BeHg3S2Se2 (space group #42), +1% biaxial strain in the (001) plane by DFT (PBEsol) => cell volume per atom 23.6 A^3/atom
Sr2Se3 (space group #109) by r2SCAN meta-GGA => cell volume per atom 28.5 A^3/atom
AgPS3 (space group #71) by r²SCAN+SOC => cell volume per atom 24.6 A^3/atom; vs experimental value: AgPS3 (C2/m): volume 21.13 Å³/atom (diffraction)
Ti2VGe2Si4 (space group #21) by HSE06 hybrid DFT => cell volume per atom 13.9 A^3/atom